Computed values

Li2U3O7(PO4)2 (I41/amd), (103) surface, ending in O over Li, UO3 (out of U2O5), O, P, O, UO2 (out of U2O5), O, OP and UO4, from the bulk band edges; r2SCAN; electron affinity: 3.49 eV
CsHg5Cl11 (C2/m), (110) surface, ending in Cl over Cl and Hg, from the bulk band edges; HSE06; electron affinity: 3.94 eV
SnCa₃S₄ (P4/mmm, No. 123), (110) surface, outermost layer SnCa3S4, subsurface SnCa3S4, from the bulk band edges; r2SCAN; electron affinity: 2.65 eV
CrAsO4 (Pnma), (010) surface, ending in half a plane of Cr over O, from the bulk band edges; HSE06; electron affinity: 3.24 eV
Ca₄GeSi (R3̄m, No. 166), (011̄2) surface, outermost layer 2 Ca, subsurface GeSi, from the bulk band edges; HSE06; electron affinity: 2.12 eV
In4AsP3 (P-43m), (100) surface, ending in half a plane of AsP over 2 In, from the bulk band edges; HSE06; electron affinity: 4.36 eV
BeGeAs₂ (I4̄2d, No. 122), (001) surface, outermost layer half a layer of As, subsurface BeGe, from the bulk band edges; HSE06; electron affinity: 4.20 eV
InAg₂BSe₄ (I4̄, No. 82), (101) surface, outermost layer Ag, subsurface Se, from the bulk band edges; HSE06; electron affinity: 4.26 eV
Bi₂Mn₂Ca (P2₁/m, No. 11), (101̄) surface, outermost layer Bi, subsurface Mn, from the bulk band edges; HSE06; electron affinity: 3.46 eV
AlNaK₂P₂ (Ibam, No. 72), (011) surface, outermost layer P, subsurface K, from the bulk band edges; HSE06; electron affinity: 1.66 eV
wurtzite-derived Mg₂PN₃, (010) surface, outermost layer N, subsurface Mg₂P, from the bulk band edges; r2SCAN; electron affinity: 0.62 eV
GaP2O6F (C2/c), (021) surface, ending in O over PO2F, from the bulk band edges; r2SCAN; electron affinity: 4.16 eV
WCrF₆ (R3̄, No. 148), (101̄4) surface, outermost layer F, subsurface F and CrWF₂, from the bulk band edges; HSE06; electron affinity: 3.72 eV
TeSe2 (R-3m), (10-17) surface, ending in Se over Te, from the bulk band edges; HSE06; electron affinity: 4.96 eV
calcite-type NiCO₃, (011̄8) surface, outermost layer O, subsurface NiCO, from the bulk band edges; r²SCAN+U; electron affinity: 3.22 eV
Cu₅YBa₂S₆ (C2/m, No. 12), (010) surface, outermost layer Cu5YBa2S6, subsurface Cu5YBa2S6, from the bulk band edges; HSE06; electron affinity: 2.73 eV
half-Heusler PtDySb, (311) surface, outermost layer half a layer of Dy, subsurface Sb, from the bulk band edges; HSE06 (remark: 4f levels left out); electron affinity: 2.40 eV
Ba₃SiO (Pnma, No. 62), (100) surface, outermost layer 2 Ba, subsurface Si, from the bulk band edges; HSE06 (remark: The ionisation energy lies outside the usual range, so it may be wrong); electron affinity: 1.05 eV
Cu₂BaGe₂O₇ (Pnma, No. 62), (100) surface, outermost layer O, subsurface BaGe₂, 2 O and 4 O, from the bulk band edges; r2SCAN; electron affinity: 3.43 eV
orthorhombic Sr₂SiO₄, (100) surface, outermost layer Sr, subsurface O, 2 O, Si and Sr₂O₂, from the bulk band edges; HSE06; electron affinity: 0.09 eV
RhAsS (Pca21), (100) surface, ending in AsS over 2 Rh, from the bulk band edges; HSE06; electron affinity: 4.14 eV
monoclinic SnCsCl₃ (P2₁/c, No. 14), (011) surface, outermost layer Cl, subsurface Cl and 2 Cs, from the bulk band edges; HSE06; electron affinity: 2.55 eV [lab value: SnCsCl3 (Pm-3m): electron affinity 3.47 eV (film, IPES aligned with DFT DOS)]
VCu₃TeS₃ (R3m, No. 160), (0001) surface, outermost layer 3 Cu, subsurface 3 S, from the bulk band edges; HSE06; electron affinity: 4.58 eV
Ga₂CuAsSe₂ (I4̄m2, No. 119), (100) surface, outermost layer Ga2CuAsSe2, subsurface Ga2CuAsSe2, from the bulk band edges; r2SCAN; electron affinity: 4.57 eV
CoCa₅O₆ (C2/m, No. 12), (131) surface, outermost layer CoCa5O6, subsurface CoCa5O6, from the bulk band edges; HSE06; electron affinity: 0.36 eV
AlInCaS₄ (Cmcm, No. 63), (010) surface, outermost layer 2 S, subsurface InAl, from the bulk band edges; HSE06; electron affinity: 4.94 eV
cubic ZrSrO₃, (210) surface, outermost layer SrO, subsurface ZrO₂, from the bulk band edges; r2SCAN; electron affinity: 0.40 eV
Rb₂Ni(SeO₄)₂·6H₂O (P2₁/c, No. 14), (102̄) surface, outermost layer half a layer of H, subsurface half a layer of H and H, from the bulk band edges; HSE06; electron affinity: 1.70 eV
PtAg₂F₆ (R3̄, No. 148), (101̄1) surface, outermost layer F, subsurface Ag, from the bulk band edges; r²SCAN+rVV10; electron affinity: 4.43 eV
Nb₄Ag₂O₁₁ (R3̄c, No. 167), (101̄4) surface, outermost layer 2 O, subsurface Nb₂O, from the bulk band edges; HSE06; electron affinity: 4.00 eV
K2Co(CO3)2·4H2O (P21/c), (100) surface, ending in H over O, from the bulk band edges; HSE06; electron affinity: 0.90 eV
HfZn₂O₄ (C2/m, No. 12), (201̄) surface, outermost layer O, subsurface Zn, from the bulk band edges; r2SCAN; electron affinity: 3.97 eV